compound  symmetry  case  functional  remark  result  measured
AuTi₄Tl₃  P4/mmm  -  SevenNet-l3i5 (machine-learned potential)  doubtful: it relaxed to a cell whose proportions differ from the given one's by over 8%  average volume per atom 19.6 Å³/atom  -
AgNiPt₂Si₄  Pm  -  DFT-r2SCAN  -  average volume per atom 14.8 Å³/atom  -
Mo₂NbSe₂Te₄  P3m1  -  r²SCAN+rVV10  -  average volume per atom 25.2 Å³/atom  -
BaN₂Zr  P4/nmm  uniaxial [001] strain of -1.5%  TASK  -  theoretical band gap 1.88 eV  unstrained BaN2Zr (P4/nmm): band gap 1.97 eV (polycrystal, optical absorption edge)